Relaxed structures from a DFT study of Pd on Te's site in TeO2 (P41212)

They can include metastable forms and reference structures, such as a clean host or a free molecule. Learned potentials proposed many of the starting structures, and made any amorphous part.

A periodic cell (32 O, 1 Pd and 15 Te atoms, charge +2, net moment 2 μB), relaxed in DD-RSH-CAM with forces of up to 0.17 eV/Å left:
48
Lattice="-9.6885 0 0 0 -9.6885 0 -4.8443 -4.8443 7.7035" pbc="T T T"
Te -9.475 -4.656 0.003
Te -4.652 -4.638 0
O -8.171 -6.159 0.609
O -3.108 -5.776 0.594
O -2.919 -1.003 0.562
O -8.111 -1.146 0.677
Pd -9.862 -9.834 0.819
O -4.138 -8.253 1.254
O -8.844 -3.613 1.416
O -4.232 -3.391 1.355
Te -2.586 -7.042 1.841
Te -7.295 -2.324 1.815
Te -2.671 -2.316 1.838
Te -7.569 -7.191 2.014
O -9.284 -8.372 2.089
O -6.05 -10.34 2.3
O -6.035 -5.697 2.372
O -10.889 -5.573 2.422
O -10.53 -10.537 2.525
O -3.567 -11.271 3.274
O -3.606 -6.602 3.31
O -8.117 -11.609 3.525
O -8.417 -6.447 3.493
Te -5.021 -9.812 3.726
Te -4.996 -5.128 3.775
Te -9.854 -5.023 3.848
Te -9.764 -9.56 3.916
O -11.365 -8.562 4.309
O -6.586 -3.872 4.261
O -6.594 -8.623 4.411
O -11.492 -3.709 4.363
O -5.597 -11.099 4.954
Te -7.251 -12.147 5.201
O -10.352 -10.942 5.212
O -5.444 -6.267 5.16
O -10.458 -6.145 5.198
Te -11.784 -12.109 5.636
Te -11.956 -7.427 5.737
Te -6.985 -7.397 5.764
O -8.432 -4.081 6.179
O -13.164 -9.065 6.315
O -8.411 -8.93 6.344
O -4.744 -13.706 6.881
O -5.751 -12.984 7.038
O -10.918 -12.899 7.073
O -10.862 -7.914 7.124
O -5.89 -7.917 7.178
Te -9.481 -14.266 7.6

A periodic cell (32 O, 1 Pd and 15 Te atoms, charge +2), relaxed in DD-RSH-CAM with forces of up to 0.16 eV/Å left:
48
Lattice="-9.6885 0 0 0 -9.6885 0 -4.8443 -4.8443 7.7035" pbc="T T T"
Te -9.444 -4.628 0.043
O -3.103 -5.853 0.541
O -8.341 -6.24 0.634
O -7.999 -1.198 0.571
O -2.851 -1.046 0.658
Pd -10.041 -0.797 0.669
O -4.12 -8.307 1.347
O -4.253 -3.437 1.332
O -8.731 -3.634 1.437
Te -7.194 -2.294 1.769
Te -2.609 -7.05 1.851
O -9.376 -8.652 1.978
Te -7.679 -7.276 2.028
Te -2.705 -2.373 1.957
O -6.082 -10.252 2.333
O -6.214 -5.786 2.409
O -10.956 -5.496 2.444
O -10.723 -10.7 2.659
O -3.733 -11.372 3.323
O -3.677 -6.561 3.281
O -8.157 -11.545 3.401
O -8.608 -6.616 3.487
Te -9.782 -9.49 3.696
Te -5.073 -5.111 3.687
Te -5.017 -9.796 3.763
Te -9.888 -5.003 3.857
O -11.381 -8.495 4.221
O -6.644 -3.783 4.241
O -6.487 -8.467 4.442
O -11.401 -3.654 4.397
O -5.75 -11.006 4.997
Te -7.4 -12.062 5.112
O -10.522 -6.073 5.237
O -5.438 -6.082 5.207
O -10.23 -10.933 5.35
Te -11.648 -12.061 5.708
Te -11.938 -7.426 5.709
Te -6.952 -7.294 5.814
O -13.127 -9.121 6.35
O -8.365 -4.069 6.285
O -8.198 -8.875 6.407
O -4.564 -13.534 6.688
O -5.416 -12.787 6.991
O -10.775 -7.945 7.026
O -10.888 -12.951 7.163
O -5.759 -7.642 7.245
Te -9.428 -9.477 7.614
Te -9.458 -14.28 7.652

A periodic cell (32 O and 16 Te atoms), relaxed in DD-RSH-CAM with forces of up to 0.14 eV/Å left:
48
Lattice="-9.6885 0 0 0 -9.6885 0 -4.8443 -4.8443 7.7035" pbc="T T T"
O -3.138 -5.963 0.515
O -7.962 -5.947 0.515
O -7.981 -1.101 0.533
O -3.119 -1.119 0.513
O -9.004 -8.358 1.322
O -4.153 -8.39 1.345
O -8.995 -3.53 1.341
O -4.157 -3.533 1.338
Te -7.454 -7.086 1.883
Te -2.606 -7.086 1.884
Te -2.607 -2.25 1.887
Te -7.451 -2.241 1.893
O -10.964 -10.411 2.43
O -6.134 -10.394 2.435
O -6.13 -5.555 2.432
O -10.979 -5.548 2.424
O -8.536 -11.434 3.305
O -3.714 -11.421 3.273
O -8.559 -6.575 3.271
O -3.706 -6.576 3.278
Te -9.87 -9.898 3.829
Te -5.029 -9.886 3.828
Te -9.873 -5.048 3.819
Te -5.029 -5.043 3.826
O -11.441 -8.601 4.363
O -6.589 -8.592 4.365
O -11.434 -3.753 4.371
O -6.593 -3.749 4.352
O -10.37 -11.017 5.209
O -5.539 -11.015 5.195
O -10.385 -6.185 5.181
O -5.537 -6.167 5.196
Te -11.953 -12.325 5.742
Te -7.103 -12.314 5.729
Te -11.949 -7.47 5.73
Te -7.1 -7.471 5.742
O -13.267 -8.992 6.277
O -8.416 -8.99 6.283
O -13.27 -4.154 6.275
O -8.428 -4.142 6.275
O -10.862 -12.848 7.14
O -6.013 -12.844 7.122
O -10.845 -7.99 7.121
O -6.001 -7.986 7.134
Te -14.362 -14.359 7.68
Te -9.511 -14.36 7.679
Te -14.355 -9.509 7.68
Te -9.523 -9.51 7.672

A periodic cell (32 O, 1 Pd and 15 Te atoms, charge +2), relaxed in HSE06 with forces of up to 0.28 eV/Å left:
48
Lattice="-9.6885 0 0 0 -9.6885 0 -4.8443 -4.8443 7.7035" pbc="T T T"
Te -9.462 -4.652 0.038
O -3.069 -5.887 0.501
O -7.988 -1.204 0.527
O -8.286 -6.251 0.597
O -2.84 -1.06 0.631
Pd -10.045 -0.816 0.643
O -4.14 -8.32 1.37
O -4.259 -3.465 1.361
O -8.747 -3.649 1.455
Te -7.189 -2.305 1.764
Te -2.584 -7.074 1.856
O -9.357 -8.663 1.956
Te -7.621 -7.271 2.025
Te -2.676 -2.391 1.959
O -6.062 -10.24 2.312
O -6.169 -5.746 2.375
O -10.918 -5.489 2.415
O -10.717 -10.716 2.658
O -3.71 -11.388 3.349
O -3.645 -6.561 3.308
O -8.178 -11.508 3.41
O -8.563 -6.616 3.505
Te -9.758 -9.484 3.693
Te -5.045 -5.077 3.703
Te -4.987 -9.773 3.757
Te -9.863 -4.984 3.862
O -11.398 -8.488 4.2
O -6.654 -3.768 4.22
O -6.503 -8.439 4.404
O -11.432 -3.657 4.388
O -5.728 -10.973 5.032
Te -7.4 -12.04 5.131
O -5.424 -6.064 5.234
O -10.491 -6.067 5.265
O -10.225 -10.939 5.401
Te -11.688 -12.052 5.719
Te -11.96 -7.414 5.711
Te -6.98 -7.277 5.809
O -13.159 -9.132 6.306
O -8.403 -4.068 6.258
O -8.237 -8.894 6.364
O -4.612 -13.521 6.693
O -5.461 -12.755 7.044
O -10.814 -7.945 7.07
O -10.957 -12.97 7.203
O -5.78 -7.663 7.262
Te -9.451 -9.511 7.618
Te -9.488 -14.304 7.653

A periodic cell (32 O, 1 Pd and 15 Te atoms, charge +1, net moment 1 μB), relaxed in HSE06 with forces of up to 0.12 eV/Å left:
48
Lattice="-9.6885 0 0 0 -9.6885 0 -4.8443 -4.8443 7.7035" pbc="T T T"
Te -4.676 -9.482 0.05
Te -9.586 -4.693 0.022
Te -4.784 -4.681 0.124
O -7.994 -1.058 0.345
O -3.156 -1.085 0.502
O -7.95 -5.957 0.641
O -3.116 -5.931 0.592
O -4.229 -8.294 1.445
O -9.106 -3.476 1.363
O -4.159 -3.494 1.409
O -9.014 -8.441 1.525
Te -7.555 -2.154 1.811
Te -7.478 -7.192 1.939
Te -2.585 -2.214 1.887
Te -2.606 -7.014 2.005
O -6.115 -10.386 2.396
O -11.036 -10.273 2.403
O -10.837 -5.58 2.414
O -5.907 -5.49 2.602
O -3.666 -11.38 3.332
O -8.612 -11.327 3.271
O -8.452 -6.621 3.423
O -3.551 -6.244 3.516
Te -5.057 -9.87 3.85
Te -9.905 -9.777 3.774
Te -9.797 -5.008 3.873
Te -5.078 -5.216 4.215
O -11.324 -3.617 4.197
O -6.772 -8.772 4.408
O -11.48 -8.503 4.391
O -6.458 -3.862 4.521
O -5.451 -11.063 5.242
O -10.46 -10.919 5.219
O -10.393 -6.066 5.284
O -5.581 -6.514 5.379
O -3.973 -4.42 5.532
Te -11.899 -12.189 5.576
Te -7.312 -7.65 5.81
Te -11.998 -7.42 5.828
Te -6.986 -12.308 5.886
O -8.607 -9.145 6.29
O -13.323 -8.968 6.319
O -8.421 -4.052 6.353
O -11.037 -12.905 7.061
O -6.238 -8.195 7.247
O -10.889 -7.97 7.237
O -5.912 -12.79 7.32
Pd -14.171 -14.18 7.582

A periodic cell (32 O, 1 Pd and 15 Te atoms, net moment 2 μB), relaxed in HSE06 with forces of up to 0.23 eV/Å left:
48
Lattice="-9.6885 0 0 0 -9.6885 0 -4.8443 -4.8443 7.7035" pbc="T T T"
Te -4.654 -9.576 0.007
Te -9.544 -4.691 0.002
Te -4.675 -4.709 0.004
O -7.906 -1.048 0.426
O -3.085 -6.013 0.52
O -3.151 -1.196 0.529
O -8.066 -6.12 0.63
O -4.164 -8.404 1.392
O -4.169 -3.614 1.425
O -8.985 -3.541 1.367
O -9.127 -8.627 1.76
Te -7.452 -2.178 1.841
Te -2.553 -7.149 1.911
Te -2.582 -2.298 1.934
Te -7.393 -7.118 2.048
O -6.093 -10.368 2.435
O -10.85 -5.6 2.418
O -11.079 -10.393 2.476
O -6.102 -5.627 2.469
O -3.715 -11.487 3.347
O -8.57 -11.378 3.271
O -3.621 -6.59 3.337
O -8.466 -6.601 3.491
Te -9.866 -9.839 3.762
Te -4.992 -9.872 3.858
Te -4.981 -5.073 3.919
Te -9.813 -5.014 3.854
O -11.397 -3.659 4.224
O -6.618 -8.617 4.366
O -11.407 -8.503 4.366
O -6.506 -3.767 4.446
O -10.429 -10.967 5.226
O -5.519 -6.289 5.211
O -5.48 -10.986 5.273
O -10.411 -6.047 5.289
Te -11.896 -12.239 5.647
Te -7.111 -7.466 5.769
Te -11.958 -7.437 5.795
Te -6.989 -12.331 5.87
O -3.759 -4.349 5.964
O -13.218 -9.045 6.316
O -8.43 -9.048 6.284
O -8.352 -4.176 6.341
O -10.919 -12.928 7.073
O -10.828 -7.966 7.19
O -6.01 -8.028 7.178
O -5.859 -12.784 7.292
Pd -13.996 -14.032 7.702

A periodic cell (32 O, 1 Pd and 15 Te atoms, charge +1, atomic moments summing to 0.9 μB), relaxed in r2SCAN with forces of up to 0.28 eV/Å left:
48
Lattice="-9.6885 0 0 0 -9.6885 0 -4.8443 -4.8443 7.7035" pbc="T T T"
Te -4.68 -9.511 0.044
Te -9.592 -4.703 0.009
Te -4.787 -4.705 0.111
O -7.907 -1 0.345
O -3.094 -5.955 0.546
O -3.188 -1.157 0.503
O -7.981 -6.008 0.653
O -9.081 -3.464 1.336
O -4.188 -8.325 1.451
O -4.184 -3.562 1.462
O -9.118 -8.489 1.661
Te -7.517 -2.157 1.802
Te -2.594 -2.254 1.915
Te -7.508 -7.231 1.985
Te -2.561 -7.039 1.97
O -6.113 -10.366 2.392
O -11.101 -10.279 2.428
O -10.837 -5.532 2.39
O -5.99 -5.575 2.571
O -8.627 -11.318 3.234
O -3.704 -11.416 3.357
O -8.501 -6.623 3.466
O -3.532 -6.254 3.47
Te -9.896 -9.761 3.736
Te -5.05 -9.848 3.854
Te -9.806 -4.976 3.873
Te -5.087 -5.218 4.164
O -11.359 -3.605 4.205
O -6.807 -8.771 4.389
O -11.457 -8.442 4.375
O -6.455 -3.828 4.491
O -10.46 -10.905 5.215
O -5.454 -11.022 5.27
O -5.589 -6.553 5.313
O -10.42 -6.018 5.309
Te -11.903 -12.164 5.609
O -3.964 -4.476 5.566
Te -7.315 -7.621 5.805
Te -11.996 -7.384 5.837
Te -6.993 -12.293 5.883
O -8.601 -9.146 6.285
O -13.292 -8.982 6.31
O -8.375 -4.104 6.359
O -10.965 -12.866 7.069
O -6.231 -8.193 7.241
O -10.869 -7.938 7.244
O -5.891 -12.736 7.319
Pd -14.074 -14.076 7.586

A periodic cell (32 O, 1 Pd and 15 Te atoms, charge +1, atomic moments summing to 0.9 μB), relaxed in r2SCAN with forces of up to 0.19 eV/Å left:
48
Lattice="-9.6885 0 0 0 -9.6885 0 -4.8443 -4.8443 7.7035" pbc="T T T"
Te -9.588 -4.715 0.025
Te -4.688 -9.498 0.052
Te -4.785 -4.689 0.131
O -8.094 -1.074 0.336
O -3.159 -1.092 0.525
O -8.029 -6.017 0.647
O -3.092 -5.951 0.561
O -9.096 -3.489 1.367
O -4.157 -3.514 1.443
O -4.25 -8.294 1.454
O -9.016 -8.543 1.712
Te -7.542 -2.145 1.812
Te -2.564 -2.217 1.912
Te -7.543 -7.263 1.973
Te -2.577 -7.048 1.981
O -6.119 -10.354 2.381
O -11.05 -10.273 2.436
O -10.811 -5.575 2.392
O -5.935 -5.478 2.546
O -8.602 -11.354 3.291
O -3.679 -11.383 3.354
O -8.458 -6.61 3.486
O -3.532 -6.274 3.478
Te -9.87 -9.758 3.774
Te -5.056 -9.837 3.849
Te -9.794 -4.987 3.871
Te -5.078 -5.213 4.152
O -11.364 -3.614 4.175
O -6.818 -8.785 4.391
O -11.493 -8.471 4.371
O -6.467 -3.841 4.514
O -10.456 -10.93 5.227
O -5.451 -11.033 5.254
O -5.59 -6.565 5.282
O -10.408 -6.033 5.302
O -3.966 -4.44 5.493
Te -11.907 -12.167 5.58
Te -7.309 -7.618 5.804
Te -12.002 -7.39 5.821
Te -6.993 -12.284 5.865
O -8.597 -9.143 6.297
O -13.313 -8.995 6.318
O -8.372 -4.077 6.38
O -11.011 -12.916 7.051
O -6.223 -8.193 7.242
O -10.884 -7.946 7.24
O -5.833 -12.722 7.312
Pd -14.071 -14.034 7.55

A periodic cell (32 O, 1 Pd and 15 Te atoms, charge +1, atomic moments summing to 0.9 μB), relaxed in r2SCAN with forces of up to 0.23 eV/Å left:
48
Lattice="-9.6885 0 0 0 -9.6885 0 -4.8443 -4.8443 7.7035" pbc="T T T"
Pd -9.193 -9.229 0.151
O -7.863 -0.997 0.386
O -3.095 -6.041 0.452
O -3.358 -1.38 0.468
O -8.051 -6.15 0.655
O -8.924 -3.521 1.311
O -4.151 -8.452 1.385
O -4.284 -3.764 1.411
Te -7.439 -2.153 1.824
Te -2.542 -7.157 1.877
Te -2.778 -2.461 1.904
Te -7.329 -7.069 2.127
O -9.308 -8.809 2.186
O -1.739 -10.418 2.434
O -10.858 -5.57 2.39
O -6.193 -10.292 2.45
O -6.059 -5.645 2.486
O -8.697 -11.314 3.175
O -3.946 -11.662 3.317
O -3.59 -6.628 3.344
O -8.449 -6.501 3.53
Te -10.061 -9.927 3.552
Te -9.831 -4.944 3.831
Te -4.999 -9.894 3.852
Te -4.916 -5.035 3.953
O -11.088 -8.367 4.235
O -11.466 -3.616 4.2
O -6.551 -8.513 4.34
O -6.493 -3.762 4.432
O -10.329 -10.792 5.153
O -5.527 -10.949 5.32
O -5.432 -6.216 5.289
O -10.416 -5.957 5.315
Te -12.124 -12.401 5.721
Te -11.893 -7.424 5.726
Te -7.071 -7.412 5.794
Te -6.995 -12.38 5.902
O -13.369 -4.224 5.995
O -13.148 -9.082 6.235
O -8.384 -8.999 6.25
O -8.321 -4.252 6.351
O -10.865 -12.874 7.037
O -5.961 -8.033 7.179
O -10.81 -7.935 7.163
O -5.891 -12.889 7.363
Te -9.541 -9.632 7.575
Te -9.561 -14.428 7.683
Te -14.334 -9.541 7.651
